{"compound": "Cd₂HgS₂Te", "space_group": "P3m1, No. 156", "system": "(112̄0) face, film 8.6 angstroms in thickness", "method": "SCAN", "electron affinity [eV]": 4.4}
{"compound": "zinc blende GaAs", "space_group": "F4̄3m, No. 216", "system": "(110) face, film 8.0 angstroms in thickness", "experiment": "electron affinity 4.07 eV (single crystal, (110) face, photoelectric threshold minus gap)", "method": "PBE+D3(BJ)", "electron affinity [eV]": 3.9}
{"compound": "Ga3Al2As3Sb2", "space_group": "I-4m2", "system": "(100) surface, 8.4 Å film", "method": "GGA-PBE", "electron affinity [eV]": 4.1}
{"compound": "zinc blende ZnSe", "system": "(110) face, film 10.0 angstroms in thickness", "experiment": "electron affinity 4.12 eV ((110) face, photoemission ionisation energy minus band gap)", "method": "GGA-PBEsol", "electron affinity [eV]": 3.9}
{"compound": "H₂FeO₂", "system": "Fe-site Mn (Mn(Fe)) in a sheet, site fraction 1/7", "method": "r²SCAN", "remark": "doubtful: two programs disagree under PBEsol", "electron affinity [eV]": 1.2}
{"compound": "zinc blende SiGe", "system": "(110) face, H-terminated 15.9 Å slab", "method": "GGA-PBE", "electron affinity [eV]": 3.6}
{"compound": "PbS (lead sulfide)", "system": "(001) slab, ≈12-Å-thick layer", "method": "HSE06@PBE", "electron affinity [eV]": 2.9}
{"compound": "3R-MoS₂", "system": "freestanding sheet, thickness of 5 layers", "experiment": "MoS2 (P63/mmc): electron affinity 4 eV", "method": "PBE+D3(BJ)", "remark": "doubtful", "electron affinity [eV]": 4.5}
{"compound": "WMoTe₄ (tungsten molybdenum telluride)", "space_group": "Cm, No. 8", "system": "freestanding sheet, layer count 1", "method": "GGA-PBEsol", "electron affinity [eV]": 3.6}
{"compound": "SnGeSb₄Se₈", "system": "freestanding sheet", "method": "LDA", "remark": "doubtful", "electron affinity [eV]": 5.4}
{"compound": "TiMoTe2Se2", "system": "sheet", "method": "HSE", "electron affinity [eV]": 5.0}
{"compound": "Li2Zn2PAs", "space_group": "R3m", "system": "(11-20) surface, 6.2 Å film", "method": "LDA", "electron affinity [eV]": 3.6}
{"compound": "GeSb₂SeTe₃", "system": "freestanding sheet", "method": "LDA", "remark": "doubtful", "electron affinity [eV]": 5.0}
{"compound": "Ge₂STe", "space_group": "Cm, No. 8", "system": "(010) face, film 6.0 angstroms in thickness", "method": "GGA-PBE", "electron affinity [eV]": 4.2}
{"compound": "LiAlS₂ (lithium aluminum sulfide)", "space_group": "P3m1, No. 156", "system": "(112̄0) face, film 11.3 angstroms in thickness", "method": "HSE03", "electron affinity [eV]": 3.4}
{"compound": "CaFCl", "space_group": "P6₃/mmc, No. 194", "system": "(112̄0) face, film 3.9 angstroms in thickness", "method": "r2SCAN+rVV10", "electron affinity [eV]": 2.2}
{"compound": "BiSbSe₃", "space_group": "Cm, No. 8", "system": "freestanding sheet, thickness of 2 layers", "method": "r2SCAN+rVV10", "remark": "doubtful", "electron affinity [eV]": 5.1}
{"compound": "rhombohedral YOF", "system": "(0001) face, film 6.3 angstroms in thickness", "method": "GGA-PBE", "electron affinity [eV]": 1.1}
{"compound": "InAl₂PAs₂", "space_group": "I4̄m2, No. 119", "system": "(100) face, film 8.1 angstroms in thickness", "method": "LDA", "electron affinity [eV]": 4.4}
{"compound": "wurtzite CdTe", "system": "(112̄0) face, film 11.7 angstroms in thickness", "experiment": "CdTe (zinc blende, F-43m): electron affinity 4.28 eV (300 K)", "method": "GGA-PBE", "electron affinity [eV]": 4.0}
{"compound": "Bi₂S₃ (bismuth sulfide)", "space_group": "R3̄m, No. 166", "system": "freestanding sheet, thickness of 3 layers", "method": "HSE06@PBE", "electron affinity [eV]": 5.1}
{"compound": "Ga₃AsSb₂", "space_group": "P3m1, No. 156", "system": "(112̄0) face, film 8.5 angstroms in thickness", "method": "GGA-PBEsol", "electron affinity [eV]": 4.0}
{"compound": "2H-AlN", "system": "(101̄0) face, film 8.0 angstroms in thickness", "experiment": "AlN (wurtzite, P63mc): electron affinity 1.9 eV (298 K)", "method": "HSE06@PBE", "electron affinity [eV]": 2.7}
{"compound": "WMoO₆ (tungsten molybdenum oxide)", "space_group": "Pm, No. 6", "system": "freestanding sheet, layer count 1", "method": "HSE06@PBE", "remark": "doubtful", "electron affinity [eV]": 6.5}